Crystal & Space group & System & Theory & Result & experimental value \\
\hline
4H-carborundum & - & +1.5% biaxial strain in the (0001) plane & CHGNet 0.3.0 (machine-learned potential) & volume per atom 11 Å3/atom & unstrained SiC (R3m): volume 10.35 Å³/atom (diffraction) \\
rhombohedral Cs$_{2}$SnBr$_{3}$I$_{3}$ & R3m & - & r²SCAN & density 4.407 g/cm^3; average distance from each atom to its closest neighbor 3.023 Å; cell length a 8.169 Å; c-axis lattice parameter 19.66 Å; ⟨d$_{NN}$⟩ (Sn site, 6-fold coordination) 2.757 Å & - \\
cubic calcium zirconium trioxide & - & at 6 GPa & GGA-PBE & calculated direct band gap 3.658 eV & - \\
FeTeS & P21/c & +1% uniaxial strain along [010] & GGA-PBE & E(ε) − E(0) 1.029 meV/atom; uniaxial normal stress (compression negative) 1.875 GPa & - \\